First-principles data

compound  symmetry  case  theory  remark  result  measured
Li2CsF3  I4/mmm  -  evGW@r²SCAN  -  calculated E_gap 12.2 eV  -
SnCuNi2  I4/mmm  -  SCAN+rVV10  -  cell volume per atom 13 Å3/atom  SnCuNi2 (Fm-3m): volume = 13.05 Å³/atom (diffraction)
GaBNAs  P-6m2  -  rev-vdW-DF2  -  bulk elastic modulus 69 GPa  -
Ca5S4Se  C2/m  -  DFT (LDA)  -  hole eff. mass (directional harmonic avg.) 0.467 m0; polycrystalline shear modulus in the Voigt-Reuss-Hill approximation 44.30 GPa; E_VRH 108.1 GPa; Poisson's ratio (Hill) 0.220; longitudinal acoustic velocity (polycrystalline average) 6.391 km/s  -
full-Heusler Ru2VSi  -  at 5 GPa  DFT-r2SCAN  not the ground state  D(E) averaged from about 0.2 eV below to about 0.2 eV above EF 0.536 states/eV per atom; mean Fermi speed 2.185 10⁵ m/s; spin polarization near the Fermi level 99.11 %; largest local spin magnetic moment μ_spin 1.023 μ_B  -
AlAg2Lu3  P-3m1  -  DFT-r2SCAN  -  cell volume per atom 22 Å3/atom  -
3R-MoSe2  R3m  uniaxial [11-20] strain of +1.5%  rev-vdW-DF2  -  min. optical phonon freq. at Γ (imag. as negative) 163.9 cm-1  -
SnCuSr  P63/mmc  -  DFT-PBEsol  -  D(E) averaged from about 0.2 eV below to about 0.2 eV above EF 0.907 states/eV per atom; polycrystalline shear modulus in the Voigt-Reuss-Hill approximation 19.54 GPa; E_VRH 51.50 GPa; c11 90.26 GPa; c12 53.23 GPa; c13 35.12 GPa  -
PbSn2SiO8  Cmmm  -  DFT-r2SCAN  -  density 7.347 g/cm3; average distance from each atom to its closest neighbor 1.922 Å; cell length a 6.551 Å; unit cell dimension b 6.602 Å; c 6.278 Å; average nearest-neighbor distance at the 6-coordinate Pb site 2.149 Å  -
Zn3BeTeS3  Cm  -  BLYP  -  average electron effective mass 0.22 m0  -
Bi2Sr3Se6  R-3m  uniaxial [1-100] strain of -1.5%  HISS  -  calculated lowest direct bandgap 1.498 eV  -
TiSrSb  I4/mmm  ε_biax = +0.5% in the (110) plane  DFT-PBEsol  without LO-TO splitting  highest phonon wavenumber at q = 0 (without LO–TO splitting) 224 cm-1  -
cubic TaKO3  -  uniaxial [001] strain of +1.2%  vdW-DF-C09  -  cell volume per atom 13 Å3/atom  unstrained TaKO3 (Pm-3m): volume = 12.69 Å³/atom (298 K, diffraction)
NbMoGe2Si2  Amm2  -  DFT-PBEsol  -  cell volume per atom 15 Å3/atom  -
ZrHfAsP  P63mc  -  MS2  -  cell volume per atom 19 Å3/atom  -
ZrNbSb  I4/mmm  -  r²SCAN+SOC  -  formation energy per atom -0.6 eV/atom  -
AlInZr2  P4/mmm  -  BLYP  -  D(E) averaged from about 0.2 eV below to about 0.2 eV above EF 0.760 states/eV per atom; mean Fermi speed 3.823 10⁵ m/s  -
Pd2CaRaO6  P3m1  -  r²SCAN+D3(BJ)  -  hole eff. mass (directional harmonic avg.) 2.704 m0  -
Al2IrW3Ta2  P4mm  -  MACE-MPA-0 (machine-learned potential)  -  c44 86.32 GPa; Poisson's ratio (Hill) 0.363  -
Bi2OS2  P4/nmm  +1.5% biaxial strain in the (110) plane  HLE17  -  calculated lowest direct bandgap 1.413 eV  Bi2OS2 (P4/nmm): optical gap = 0.99 eV (from a Tauc plot that assumes a direct transition, at an unstated temperature, by diffuse reflectance, on a powder)
AsSeCl  P3m1  +3% (0001) biaxial strain, out-of-plane dimension fixed  vdW-DF-C09  -  strain-induced change in total energy 15.32 meV atom⁻¹; average in-plane stress (tensile positive) 3.320 GPa  -
PtAuScMg  P4mm  -  DFT-HSE06  -  calculated E_gap 0.0 eV  -
LiAgIn2S4  I-4  -  AM05  -  cell volume per atom 23 Å3/atom  -
CaTa2O6  C2/m  -  DFT-HSE06  doubtful  hole eff. mass (directional harmonic avg.) 1.403 m0  -